DFT results

HSE03 predicts that Zn₂SeTe (P4̄m2) has a computed direct band gap of 1.765 eV. Measurements on ZnSe0.5Te0.5 (alloy, F-43m) find a band gap of 2.12 eV. LDA predicts that WO2F2 (Cmcm) has a computed direct band gap of 3.402 eV. HSE06 gives BiNaSTe (R3m) a computed direct band gap of 2.121 eV. HSE06 gives Al₅Sb₃As₂ (Cm) (+2.25% biaxial strain in the (001) plane) a computed direct band gap of 1.836 eV, a total energy per atom referenced to zero strain of 9.344 meV per atom and a ⟨σ∥⟩ (tension positive) of 2.446 GPa. r2SCAN predicts that SbNO (P4̄) has a computed direct band gap of 1.447 eV. HSE06 predicts that HgCdS₂ (I4̄2d) (+0.5% biaxial strain in the (100) plane) has a computed direct band gap of 1.188 eV, a total energy per atom referenced to zero strain of 0.198 meV per atom and a ⟨σ∥⟩ (tension positive) of 0.246 GPa. HSE06 gives LaSc2LuO6 (P3m1) (on the lattice of LaY2LuO6) a computed direct band gap of 4.890 eV. HSE06 predicts that zinc-blende BP (F-43m) (-1% biaxial strain in the (110) plane) has a computed direct band gap of 4.253 eV. Experiment gives BP (F-43m) a smallest direct gap of 4.25 eV (film, photo- and electroreflectance). HSE06+D3(BJ) predicts that BiSb₃S₄Te₂ (Cm) (+1% uniaxial strain along [010]) has a computed direct band gap of 0.940 eV. PBEsol predicts that thortveitite-type In₂Si₂O₇ (+2% uniaxial strain along [001]) has a computed direct band gap of 2.855 eV. LDA gives Tl₂MgSiSe₄ (I4̄2m) (-1% biaxial strain in the (001) plane) a computed direct band gap of 0.209 eV. evGW0@r2SCAN predicts that Ca₂Ba₂SiGeSe₈ (Pm) (on the lattice of Ba2Ca2SiGeS8) has a computed direct band gap of 3.249 eV. HSE06 gives SrO₂ (Cmcm) (on the lattice of CaO2) a computed direct band gap of 5.150 eV. SCAN gives ScMgNO (P4/mmm) (+2.4% uniaxial strain along [001], other dimensions held) a computed direct band gap of 1.257 eV. HSE06 predicts that HfTiZr₂O₈ (Imm2) has a computed direct band gap of 4.385 eV. HSE06 predicts that InGa6As5Sb2 (Imm2) (-2% biaxial strain in the (001) plane) has a computed direct band gap of 0.580 eV. LDA predicts that CdAgLaP₂ (P3m1) has a computed direct band gap of 0.758 eV. LDA gives ZnYPO (R3̄m) (+2.25% shear strain between [1-100] and [11-20]) a computed direct band gap of 1.298 eV. HSE06 gives SrH₂PbO₂BrCl (Cm) a computed direct band gap of 4.447 eV. OFR2 predicts that CdZn₃SSe₂Te (P1) (-0.8% uniaxial strain along [001]) has a computed direct band gap of 1.159 eV. SG4 gives Ca₃SeC₃ (P6̄m2) (-2.25% uniaxial strain along [0001], other dimensions held) a computed direct band gap of 1.910 eV. PBEsol predicts that AlGaAs₂ (Pmm2) (on the lattice of GaAlP2) has a computed direct band gap of 1.044 eV. B1WC predicts that Ge2As2Te5 (P-3m1) has a computed direct band gap of 0.992 eV. evGW0@r2SCAN gives SrMg2PAs (P3m1) a computed direct band gap of 3.040 eV. DD-RSH-CAM+SOC gives AgTl₄Br₃I₂ (C2/m) (on the lattice of Tl4InBr3I2) a computed direct band gap of 3.705 eV. GW (G0W0@PBE) gives half-Heusler CoTiSb (+1.5% biaxial strain in the (001) plane, other dimensions held) a computed direct band gap of 1.982 eV. rVV10 predicts that CdI2-type SiS₂ (+1% uniaxial strain along [11-20], other dimensions held) has a computed direct band gap of 1.855 eV. HSE12s predicts that AlBNP (Pmc2₁) has a computed direct band gap of 1.891 eV. HSE06 predicts that GeSi₃ (R3m) has a computed direct band gap of 1.841 eV. DD-PBE0 gives TaAg₃SSe₃ (R3m) a computed direct band gap of 3.457 eV. HSE12s gives wurtzite MgTe (P6₃mc) (+0.75% biaxial strain in the (0001) plane) a computed direct band gap of 3.249 eV, a total energy per atom referenced to zero strain of 0.759 meV per atom and a ⟨σ∥⟩ (tension positive) of 0.494 GPa. As measured, unstrained MgTe (β, wurtzite, P63mc) has a band gap of 3.49 eV (direct). LAK predicts that Cs5AuO2Se (P4/mmm) (on the lattice of Cs5AuO2Te) has a computed direct band gap of 1.130 eV.